B2 Cu1 Ti2 [Cmmm] was studied in DFT (r2SCAN) (remark: metallic, and in good metals electrons carry most of the heat), where its electronic thermal conductivity by Wiedemann Franz at 300 K equals 42 W/(m K), its bulk over shear modulus equals 1.31, its longitudinal sound speed equals 8.41 km/s, its transverse sound speed equals 5.17 km/s, its mean sound speed equals 5.70 km/s, its Debye temperature equals 769 K and its minimum lattice thermal conductivity equals 2.1 W/(m K).

Pt1 Si2 [Pnnm] was studied in DFT (r2SCAN) (remark: metallic, and in good metals electrons carry most of the heat), where its electronic thermal conductivity by Wiedemann Franz at 300 K equals 27 W/(m K), its bulk over shear modulus equals 2.03, its longitudinal sound speed equals 5.55 km/s, its transverse sound speed equals 3.02 km/s, its mean sound speed equals 3.37 km/s, its Debye temperature equals 399 K and its minimum lattice thermal conductivity equals 1.0 W/(m K).

Au1 Cu2 Zn1 [I-4m2] was studied in DFT (r2SCAN) (remark: metallic, and in good metals electrons carry most of the heat), where its electronic thermal conductivity by Wiedemann Franz at 300 K equals 170 W/(m K), its bulk over shear modulus equals 3.91, its longitudinal sound speed equals 4.09 km/s, its transverse sound speed equals 1.79 km/s, its mean sound speed equals 2.02 km/s, its Debye temperature equals 252 K and its minimum lattice thermal conductivity equals 0.75 W/(m K).

Within DFT (r2SCAN), ordered NiGa0.5Al0.5 [P4/mmm] (remark: metallic, and in good metals electrons carry most of the heat) is found to have an electronic thermal conductivity by Wiedemann Franz at 300 K of 97 W/(m K), a bulk over shear modulus of 2.61, a longitudinal sound speed of 5.98 km/s, a transverse sound speed of 3.01 km/s, a mean sound speed of 3.38 km/s, a Debye temperature of 442 K and a minimum lattice thermal conductivity of 1.3 W/(m K).

Ag2 Sr1 Y1 [P4/mmm] was studied in DFT (r2SCAN) (remark: metallic, and in good metals electrons carry most of the heat), where its electronic thermal conductivity by Wiedemann Franz at 300 K equals 35 W/(m K), its bulk over shear modulus equals 2.41, its longitudinal sound speed equals 3.39 km/s, its transverse sound speed equals 1.75 km/s, its mean sound speed equals 1.96 km/s, its Debye temperature equals 196 K and its minimum lattice thermal conductivity equals 0.43 W/(m K).

Zr2CuSi4 [Cmcm] was studied in DFT (r2SCAN) (remark: metallic, and in good metals electrons carry most of the heat), where its electronic thermal conductivity by Wiedemann Franz at 300 K equals 28 W/(m K), its bulk over shear modulus equals 1.37, its longitudinal sound speed equals 7.07 km/s, its transverse sound speed equals 4.30 km/s, its mean sound speed equals 4.75 km/s, its Debye temperature equals 561 K and its minimum lattice thermal conductivity equals 1.4 W/(m K).

Within DFT (r2SCAN), Hf3Ru2Pd [P4/mmm] (remark: metallic, and in good metals electrons carry most of the heat) is found to have an electronic thermal conductivity by Wiedemann Franz at 300 K (PBEsol) of 20 W/(m K), a bulk over shear modulus of 2.72, a longitudinal sound speed of 4.56 km/s, a transverse sound speed of 2.26 km/s, a mean sound speed of 2.54 km/s, a Debye temperature of 292 K and a minimum lattice thermal conductivity of 0.76 W/(m K).

Within DFT (r2SCAN), Ca1 Pt2 Zr2 [I4/mmm] (remark: metallic, and in good metals electrons carry most of the heat) is found to have an electronic thermal conductivity by Wiedemann Franz at 300 K of 37 W/(m K), a bulk over shear modulus of 3.04, a longitudinal sound speed of 4.31 km/s, a transverse sound speed of 2.06 km/s, a mean sound speed of 2.32 km/s, a Debye temperature of 242 K and a minimum lattice thermal conductivity of 0.58 W/(m K).

Li2PdH2 [I4/mmm] was studied in DFT (r2SCAN) (remark: metallic, and in good metals electrons carry most of the heat), where its electronic thermal conductivity by Wiedemann Franz at 300 K equals 68 W/(m K), its bulk over shear modulus equals 1.45, its longitudinal sound speed equals 4.70 km/s, its transverse sound speed equals 2.81 km/s, its mean sound speed equals 3.11 km/s, its Debye temperature equals 433 K and its minimum lattice thermal conductivity equals 1.3 W/(m K).

Within DFT (r2SCAN), Al4 Ni2 Sc1 Zr1 [Amm2] (remark: metallic, and in good metals electrons carry most of the heat) is found to have an electronic thermal conductivity by Wiedemann Franz at 300 K of 40 W/(m K), a bulk over shear modulus of 1.51, a longitudinal sound speed of 7.05 km/s, a transverse sound speed of 4.18 km/s, a mean sound speed of 4.63 km/s, a Debye temperature of 551 K and a minimum lattice thermal conductivity of 1.4 W/(m K).

Within DFT (r2SCAN), Ag5Pb2O6 [P-31m] (remark: metallic, and in good metals electrons carry most of the heat) is found to have an electronic thermal conductivity by Wiedemann Franz at 300 K of 15 W/(m K), a bulk over shear modulus of 5.85, a longitudinal sound speed of 3.86 km/s, a transverse sound speed of 1.44 km/s, a mean sound speed of 1.64 km/s, a Debye temperature of 196 K and a minimum lattice thermal conductivity of 0.61 W/(m K). Measurements on it find a Debye temperature of 186 K (hexagonal layered, Kagome silver layers, single crystal, calorimetric, specific heat).

Within DFT (r2SCAN), Cu1 Ge2 La2 Ni1 [P-6m2] (remark: metallic, and in good metals electrons carry most of the heat) is found to have an electronic thermal conductivity by Wiedemann Franz at 300 K of 20 W/(m K), a bulk over shear modulus of 2.18, a longitudinal sound speed of 4.51 km/s, a transverse sound speed of 2.41 km/s, a mean sound speed of 2.69 km/s, a Debye temperature of 287 K and a minimum lattice thermal conductivity of 0.67 W/(m K).

Within DFT (r2SCAN), BaMgPt2Zn [I-4m2] (remark: metallic, and in good metals electrons carry most of the heat) is found to have an electronic thermal conductivity by Wiedemann Franz at 300 K of 41 W/(m K), a bulk over shear modulus of 2.76, a longitudinal sound speed of 3.52 km/s, a transverse sound speed of 1.74 km/s, a mean sound speed of 1.95 km/s, a Debye temperature of 209 K and a minimum lattice thermal conductivity of 0.50 W/(m K).

BaPd [Cmcm] was studied in DFT (r2SCAN) (remark: metallic, and in good metals electrons carry most of the heat), where its electronic thermal conductivity by Wiedemann Franz at 300 K equals 20 W/(m K), its bulk over shear modulus equals 2.31, its longitudinal sound speed equals 2.84 km/s, its transverse sound speed equals 1.49 km/s, its mean sound speed equals 1.66 km/s, its Debye temperature equals 158 K and its minimum lattice thermal conductivity equals 0.33 W/(m K).

Cu1 Ru3 Y2 [R-3m] was studied in DFT (r2SCAN) (remark: metallic, and in good metals electrons carry most of the heat), where its electronic thermal conductivity by Wiedemann Franz at 300 K (PBEsol) equals 13 W/(m K), its bulk over shear modulus equals 4.51, its longitudinal sound speed equals 4.68 km/s, its transverse sound speed equals 1.94 km/s, its mean sound speed equals 2.19 km/s, its Debye temperature equals 252 K and its minimum lattice thermal conductivity equals 0.71 W/(m K).

Within DFT (r2SCAN), Ge1 Ni1 Sn1 [F-43m] (remark: metallic, and in good metals electrons carry most of the heat) is found to have an electronic thermal conductivity by Wiedemann Franz at 300 K of 63 W/(m K), a bulk over shear modulus of 3.20, a longitudinal sound speed of 4.39 km/s, a transverse sound speed of 2.06 km/s, a mean sound speed of 2.32 km/s, a Debye temperature of 265 K and a minimum lattice thermal conductivity of 0.70 W/(m K).

Within DFT (r2SCAN), Au1 Mg3 Pt2 [P4/mmm] (remark: metallic, and in good metals electrons carry most of the heat) is found to have an electronic thermal conductivity by Wiedemann Franz at 300 K of 140 W/(m K), a bulk over shear modulus of 2.36, a longitudinal sound speed of 4.04 km/s, a transverse sound speed of 2.10 km/s, a mean sound speed of 2.35 km/s, a Debye temperature of 277 K and a minimum lattice thermal conductivity of 0.72 W/(m K).

Ag1 Hf1 In1 Pd1 [F-43m] was studied in DFT (r2SCAN) (remark: metallic, and in good metals electrons carry most of the heat), where its electronic thermal conductivity by Wiedemann Franz at 300 K equals 26 W/(m K), its bulk over shear modulus equals 4.62, its longitudinal sound speed equals 3.96 km/s, its transverse sound speed equals 1.62 km/s, its mean sound speed equals 1.83 km/s, its Debye temperature equals 208 K and its minimum lattice thermal conductivity equals 0.58 W/(m K).

Within DFT (r2SCAN), Pt6B [C2/c] (remark: metallic, and in good metals electrons carry most of the heat) is found to have an electronic thermal conductivity by Wiedemann Franz at 300 K of 47 W/(m K), a bulk over shear modulus of 15.0, a longitudinal sound speed of 3.72 km/s, a transverse sound speed of 0.92 km/s, a mean sound speed of 1.05 km/s, a Debye temperature of 129 K and a minimum lattice thermal conductivity of 0.52 W/(m K).

Fe2Ir [Cmcm] was studied in DFT (r2SCAN) (remark: metallic, and in good metals electrons carry most of the heat), where its electronic thermal conductivity by Wiedemann Franz at 300 K (PBEsol) equals 39 W/(m K), its bulk over shear modulus equals 2.14, its longitudinal sound speed equals 5.28 km/s, its transverse sound speed equals 2.83 km/s, its mean sound speed equals 3.16 km/s, its Debye temperature equals 400 K and its minimum lattice thermal conductivity equals 1.1 W/(m K).

Within DFT (r2SCAN), C1 Sc1 Sn1 Zr1 [P63mc] (remark: metallic, and in good metals electrons carry most of the heat) is found to have an electronic thermal conductivity by Wiedemann Franz at 300 K of 42 W/(m K), a bulk over shear modulus of 1.45, a longitudinal sound speed of 6.07 km/s, a transverse sound speed of 3.64 km/s, a mean sound speed of 4.02 km/s, a Debye temperature of 456 K and a minimum lattice thermal conductivity of 1.1 W/(m K).

Al2 Ir2 La1 [I4/mmm] was studied in DFT (r2SCAN) (remark: metallic, and in good metals electrons carry most of the heat), where its electronic thermal conductivity by Wiedemann Franz at 300 K equals 35 W/(m K), its bulk over shear modulus equals 5.18, its longitudinal sound speed equals 4.11 km/s, its transverse sound speed equals 1.61 km/s, its mean sound speed equals 1.82 km/s, its Debye temperature equals 204 K and its minimum lattice thermal conductivity equals 0.57 W/(m K).

Al2 Ga2 Mn3 [C2/m] was studied in DFT (r2SCAN) (remark: metallic, and in good metals electrons carry most of the heat), where its electronic thermal conductivity by Wiedemann Franz at 300 K (PBEsol) equals 13 W/(m K), its bulk over shear modulus equals 1.39, its longitudinal sound speed equals 5.68 km/s, its transverse sound speed equals 3.44 km/s, its mean sound speed equals 3.80 km/s, its Debye temperature equals 468 K and its minimum lattice thermal conductivity equals 1.2 W/(m K).

Within DFT (r2SCAN), In1 Pd1 [Pm-3m] (remark: metallic, and in good metals electrons carry most of the heat) is found to have an electronic thermal conductivity by Wiedemann Franz at 300 K of 71 W/(m K), a bulk over shear modulus of 3.82, a longitudinal sound speed of 4.14 km/s, a transverse sound speed of 1.82 km/s, a mean sound speed of 2.06 km/s, a Debye temperature of 236 K and a minimum lattice thermal conductivity of 0.64 W/(m K).